Simulation summary

CuSe2O5 (C2/c, #15), +1.5% isotropic strain within the (010) plane by SevenNet-0+D3(BJ) (machine-learned potential) (remark: not the ground state) -> mean atomic volume 14 Å³ per atom [observed: unstrained CuSe2O5 (C2/c): volume 13.97 Å³/atom (292 K, diffraction)]
α-TiPd by DFT (PBE) -> lattice constant a 4.587 Å, lattice constant b 2.799 Å, unit cell dimension c 4.896 Å, ρ 8.151 g cm⁻³, nearest-neighbor distance averaged over all atoms 2.740 Å, min. Pd–1NN distance 2.740 Å [observed: a = 4.56 Å (powder, X-ray diffraction, on the paper's own axes)]
GaIn2BN4 (Cm, #8), P = 6 GPa by DFT (PBE) -> hole conductivity effective mass (directional harmonic mean) 0.219 mₑ
SiO2 (I-4, #82) by rigid-ion Morse (force field) (remark: doubtful) -> mean atomic volume 16 Å³ per atom [observed: SiO2 (P3221): volume 12.56 Å³/atom (diffraction)]
Hf3TiO8 (I-42m, #121), +2.4% uniaxial strain parallel to [110] by GLLB-SC (remark: doubtful) -> effective mass of electrons 3.47 mₑ
BiMn5Ni2O12 (Cm) by PBE+U -> net spin moment 1.1 μ_B/atom
Hf3TiN4 (R-3m, #166) by DFT (PBEsol) -> mean atomic volume 11 Å³ per atom
Ti3Mn3InBi (Amm2) by DFT (PBEsol) (remark: doubtful) -> density of states N(E) averaged over approximately EF ± 0.2 eV 0.876 states/eV per atom, spin polarization near the Fermi level -6.47 %, maximum local spin moment 2.442 μB
galena (PbS) (Fm-3m), +3% uniaxial strain along [110] by GW (G0W0@LDA) -> calculated electronic band gap 0.7 eV [observed: unstrained PbS (cubic, Fm-3m): band gap 0.41 eV (298 K)]
Pb2SbTaO6 (P4/mmm, #123) by DFT (PBE) -> ρ 9.174 g cm⁻³, nearest-neighbor distance averaged over all atoms 2.219 Å, lattice constant a 4.172 Å, unit cell dimension c 8.455 Å, Sb-site bond length averaged over the 6 nearest neighbours 2.143 Å
HfZr2TiSe8 (R3m, #160), P = 4 GPa by DFT (PBEsol) -> calculated electronic band gap 0.0 eV
B2 RuAl by DFT (PBEsol) -> incompressibility 220 GPa [observed: bulk modulus 208 GPa (polycrystal, experimental column of Table 8)]
Ge2Sc2S2Te3 (Cm), at 1.5 GPa by r2SCAN meta-GGA -> hole conductivity effective mass (directional harmonic mean) 0.334 mₑ
ScInGaAlS6 (R3, #146), -1.5% isotropic strain within the (11-20) plane by PBE0 -> calculated electronic band gap 3.2 eV
KLiTe (P4/nmm, #129), +1.5% isotropic strain within the (001) plane by DFT (PBEsol) -> total (electronic + ionic) dielectric constant 9
AsI3 (P-31m, #162) by PBE+D3(BJ) -> G_Hill 7.11 GPa, polycrystalline Young's modulus (Hill) 18.02 GPa, elastic stiffness c11 36.94 GPa, elastic stiffness c12 8.70 GPa, elastic stiffness c13 3.13 GPa
Mn3AuZn2 (P-3m1, #164) by DFT (PBEsol) -> net spin moment 1.7 μ_B/atom
Y3Ni6Si2 (Im-3m, #229), +2.4% uniaxial strain parallel to [111] by DFT (PBE) -> energy relative to the unstrained structure 4.841 meV per atom
diamond cubic Si (Fd-3m, #227) by DFT-LDA -> G_Hill 65.57 GPa, polycrystalline Young's modulus (Hill) 160.5 GPa, elastic stiffness c11 163.7 GPa, elastic stiffness c12 63.31 GPa, elastic stiffness c44 78.43 GPa [observed: shear modulus 66.7 GPa (298 K, Voigt-Reuss-Hill average), Young's modulus 161 GPa (polycrystal), C11 165.7 GPa (single crystal, 298 K, adiabatic), C12 63 GPa (single crystal), C44 79.6 GPa (cubic, single crystal, 298 K)]
YScInN3 (P3m1, #156) by DFT (PBE) -> calculated direct band gap 2.044 eV
wurtzite GaN (P63mc) by DFT-LDA -> θD^el 631.4 K [observed: Debye temperature 600 K (298 K)]
ScGe2SbTe5 (P3m1), +1.5% biaxial strain in the (0001) plane by HSEsol -> calculated direct band gap 0.643 eV
Zn2N (R-3m, #166) by PBE+D3(BJ) -> mean atomic volume 12 Å³ per atom
K2AgGaF6 (Fm-3m) by HSE06@PBE -> calculated direct band gap 3.994 eV
GaAlBi2 (P-4m2, #115), -2% uniaxial strain parallel to [001] by PET-OMat-S+D3(BJ) (machine-learned potential) -> energy relative to the unstrained structure 1.441 meV per atom, uniaxial stress σ (positive in tension) -0.729 GPa
WRe7 (P2/m, #10), with the lattice vectors of WMo7 by DFT (PBE) (remark: doubtful: a control may not isolate what it is meant to, or may not be quite as described) -> density of states N(E) averaged over approximately EF ± 0.2 eV 0.946 states/eV per atom
KInS2 (R-3m) by SevenNet-l3i5 (machine-learned potential) -> E_f -0.9 eV per atom
15R-SiC (R3m), +1% biaxial strain in the (0001) plane, other dimensions held by AM05 -> hole conductivity effective mass (directional harmonic mean) 0.612 mₑ [observed: unstrained SiC (α, P63mc): hole mass 1 m_e (weighted average)]
NaLi2CuTiSe4 (P-42m, #111), P = 2 GPa by HSE06 hybrid DFT -> calculated direct band gap 2.983 eV
GaBNP (Pm, #6), with the lattice vectors of AlBNP by PBE+SOC -> density of states N(E) averaged over approximately EF ± 0.2 eV 0.088 states/eV per atom
TaVCN (P31m, #157), +1.5% uniaxial strain parallel to [11-20] by DFT (PBEsol) -> mean atomic volume 10 Å³ per atom
MoS2, two-dimensional structure by HSE06 hybrid DFT -> conduction band minimum below the vacuum level 4.2 eV